Task: estimate the HSE06 result for MgSn3O4 in I4mm, No. 107.
Answer: computed smallest direct gap 2.298 eV

Task: estimate the PBEsol result for Sr3SiSe in Imma, No. 74 (remark: doubtful: the gap is so narrow that the bands may be inverted).
Answer: mean electron effective mass 0.17 m_e

Q: What does HSE06 give for TaIrCo4 in F-43m, No. 216 (biaxially strained by +0.75% in the (001) plane)?
A: The computed band gap is 0.00 eV.

Task: estimate the BLYP result for Zr3Co4Ge2Si2 in Immm, No. 71.
Answer: density of states within about 0.4 eV of the Fermi level 0.703 states/eV per atom

Q: What does HSE06 give for YRu4Si6 in I-42m, No. 121 (-4.5% strain applied along the [110] axis)?
A: The density of states within about 0.4 eV of the Fermi level is 0.282 states/eV per atom.

Q: What does rev-vdW-DF2 give for 3R-TaS2 (biaxially strained by +1% in the (0001) plane)?
A: The computed band gap is 0.00 eV.

Q: What does r2SCAN give for BaMgAg2V2O8 in P-3 (+1.6% uniaxial strain along [0001])?
A: The volume is 13.7 Å³/atom.

Q: What does HSE06 give for Ti4CuNi in P4/mmm, No. 123?
A: The volume is 14.9 Å³/atom.

Task: estimate the r2SCAN result for Y2Mg3Si2 in C2/m, No. 12.
Answer: elastic Debye temperature 452.9 K

Q: What does SOGGA11 give for CdHgSi2P4 in I-4 (on the lattice of MgHgSi2P4)?
A: The computed band gap is 0.91 eV.

Q: What does optB88-vdW give for PdAu2Sn4 in R-3m, No. 166?
A: The density of states within about 0.2 eV of the Fermi level is 0.427 states/eV per atom.

Task: estimate the r2SCAN result for rock-salt SnSe (at 2 gigapascals).
Answer: volume 26.3 Å³/atom
As measured, SnSe (Fm-3m) at ambient pressure has a volume of 27.27 Å³/atom (diffraction).

Task: estimate the MACE-MPA-0 (machine-learned potential) result for Cr4Fe2PtNi3 in P4mm.
Answer: lowest optical phonon at the zone centre (negative if imaginary) 78.59 cm⁻¹

Task: estimate the MS-PBEl result for IrNi5 in C2/m, No. 12 (+1.6% strain applied along the [001] axis).
Answer: net magnetic moment 0.71 μB/atom

Q: What does HSE06 give for ScTiO3 in Pmn2_1, No. 31 (remark: doubtful)?
A: The hole mass (harmonic mean over directions) is 1.907 m_e.

Q: What does PBEsol give for CaLa5S8 in I-4, No. 82?
A: The bulk modulus is 79 GPa.

Task: estimate the BEEF-vdW result for Ga3BN3P in Cm (at 6 GPa).
Answer: density of states within about 0.2 eV of the Fermi level 0.031 states/eV per atom

Task: estimate the PBEsol result for In2AlGaS4 in P1, No. 1.
Answer: volume 23.1 Å³/atom

Task: estimate the PBEsol result for TaV2N3 in R32, No. 155.
Answer: bulk modulus 355 GPa

Q: What does r2SCAN give for Pt4Cd3Al in I4/mmm, No. 139 (remark: doubtful)?
A: The Poisson's ratio (Hill average) is 0.342 and the longitudinal speed of sound in a polycrystal is 4.135 km/s.

Q: What does HSE12s give for Fe2BiSbO8 in Immm, No. 71?
A: The net magnetic moment is 0.00 μB/atom.

Task: estimate the PET-OMat-S (machine-learned potential) result for Cu7In in Fm-3m, No. 225.
Answer: formation energy 0.04 eV/atom

Q: What does HSE06 give for RhBiSe in P213 (+2% biaxial strain in the (111) plane)?
A: The computed smallest direct gap is 1.035 eV, the energy relative to the unstrained cell is 9.947 meV/atom and the mean in-plane stress, positive in tension is 3.858 GPa.

Q: What does r2SCAN give for NbO2 in I4_1/amd, No. 141 ((001) plane strained biaxially by +3%, remaining dimensions unchanged)?
A: The mean distance to the nearest neighbour is 2.068 Å, the shortest distance from Nb to its first shell of neighbours is 2.068 Å and the longest distance from Nb to its first shell of neighbours is 2.130 Å.

Q: What does HISS give for MnSiN2 in P63/mmc (remark: not the ground state)?
A: The net magnetic moment is 0.75 μB/atom.

Task: estimate the TASK result for Nb4Ir4Ga2BiSb in I-4, No. 82.
Answer: computed band gap 0.82 eV

Q: What does PET-OMat-S (machine-learned potential) give for Sn5Ge10Pb in P3m1, No. 156 (biaxially strained by -2% in the (0001) plane)?
A: The energy relative to the unstrained cell is 7.295 meV/atom and the mean in-plane stress, positive in tension is -2.032 GPa.

Task: estimate the PBEsol result for PdCuAsO in P4/nmm, No. 129.
Answer: volume 16.3 Å³/atom

Q: What does r2SCAN give for TlCuF3 in Pm-3m, No. 221?
A: The bulk modulus is 90 GPa.

Task: estimate the PBEsol result for Sr2InBi5 in I4/mmm, No. 139.
Answer: bulk modulus 45 GPa

Task: estimate the PBEsol result for Sr2SnS3 in C2/c, No. 15.
Answer: bulk modulus 51 GPa

Q: What does PET-OMat-S+D3(BJ) (machine-learned potential) give for C7H12Cl6N6O6 in C2, No. 5 (at 1 gigapascals)?
A: The lowest optical phonon at the zone centre (negative if imaginary) is 44.13 cm⁻¹.